Simulation summary

compound; space group; case; lab value; functional; remark; result
GaIn7Se8; R3m, rhombohedral; atomically thin sheet, 2-layer slab; -; HISS; -; calculated smallest direct gap 2.151 eV
K2PdF3Br; Amm2; -; -; GAM; -; calculated smallest direct gap 1.025 eV
Ba5SSe4(100); Immm, orthorhombic; film 6.9 angstroms in thickness; -; HISS; -; calculated smallest direct gap 2.171 eV
Cl6NaRb2Rh(10-10); P-3m1, trigonal; film 12.0 angstroms in thickness; -; mBEEF; -; calculated smallest direct gap 2.582 eV
ZrTiO4; P2/c; -; ZrTiO4 (alloy, Pbcn): band gap 3.65 eV (diffuse reflectance at room temperature); LAK; -; calculated smallest direct gap 3.901 eV
AlAs2Ga3N2(010); Cm, monoclinic; film 7.1 angstroms in thickness; -; HISS+SOC; -; calculated smallest direct gap 1.819 eV
Al3LaO6(001); C2/c, monoclinic; film 5.4 angstroms in thickness; -; DFT-PBEsol; -; calculated smallest direct gap 3.763 eV
Ag2MgSSe3Si(010); Cm, monoclinic; film 12.2 angstroms in thickness; -; DFT-HSE06; -; calculated smallest direct gap 2.333 eV
AuCl2K(100); C2/m, monoclinic; film 16.3 angstroms in thickness; -; HISS+SOC; -; calculated smallest direct gap 5.587 eV
sellaite (F2Mg); -; (110) face, film 13.1 angstroms in thickness; bulk F2Mg (P42/mnm): band gap 12.4 eV (reflectance); HISS; -; calculated smallest direct gap 9.476 eV
CdS4Zn3(100); Pmn2_1, orthorhombic; film 9.6 angstroms in thickness; Cd0.25Zn0.75S (alloy, P63mc): band gap 3.2 eV (film, optical absorption); DFT (LDA); -; calculated smallest direct gap 2.446 eV
Pb2SSe3Sn2(110); P4mm, tetragonal; film 14.9 angstroms in thickness; -; DFT-HSE06; -; calculated smallest direct gap 0.636 eV
InGa3P3Sb; P3m1; (11-20) surface, 4.0 Å film; -; DFT-PBEsol; -; calculated smallest direct gap 1.720 eV
Ba2Cd2Cu2S5(100); C2/m, monoclinic; film 13.2 angstroms in thickness; bulk Ba2Cd2Cu2S5 (C2/m): band gap 2.21 eV (UV-vis diffuse reflectance); HISS+SOC; -; calculated smallest direct gap 2.660 eV
BiNSr3; P6_3/mmc, hexagonal; -; BiNSr3 (Pm-3m): optical gap 0.89 eV (at an unstated temperature, by diffuse reflectance, on a powder); DFT-HSE06; -; calculated smallest direct gap 0.844 eV
Cd3Se2Te(010); Fdd2, orthorhombic; film 19.8 angstroms in thickness; -; mTASK; -; calculated smallest direct gap 2.335 eV
CaHfO8V2(100); I-4m2, tetragonal; film 7.0 angstroms in thickness; -; DFT-HSE06; -; calculated smallest direct gap 4.515 eV
AsHg2K2Sb(11-20); P3m1, trigonal; film 4.7 angstroms in thickness; -; DFT-PBEsol; -; calculated smallest direct gap 0.913 eV
CN2Zn(110); I-42d, tetragonal; film 6.2 angstroms in thickness; -; DFT-HSE06; doubtful: the cells may differ in a second way, such as a distortion that only some of them made, so their differences needn't come from the stated change; calculated smallest direct gap 5.316 eV
Cd2OSe(110); Cmc2_1, orthorhombic; film 3.6 angstroms in thickness; -; HSEsol; -; calculated smallest direct gap 2.920 eV
Cd2SeTe; Pmn2_1, orthorhombic; -; -; TPSS; -; calculated smallest direct gap 0.603 eV
BaTiS4; C2/c; -; -; HISS; -; calculated smallest direct gap 2.845 eV
TeZn(100); Pmmn, orthorhombic; film 8.6 angstroms in thickness; bulk TeZn (cubic, F-43m): band gap 2.26 eV (300 K); DFT-HSE06; -; calculated smallest direct gap 2.654 eV
Cs2HgSnTe4; I-42m; -; -; DFT-HSE06; -; "calculated smallest direct gap 1.978 eV; hole mass (harmonic mean over directions) 0.593 m_e"